First-principles data

compound  symmetry  experiment  method  result
PbSb₂SnO₆  R3, No. 146  -  HSE06  lowest optical phonon at the zone centre (negative if imaginary) 51.02 cm⁻¹
TaPt₂  I4/mmm, No. 139  TaPt2 (Cmcm): volume = 15.90 Å³/atom (diffraction)  HSE06  volume 16.1 Å³/atom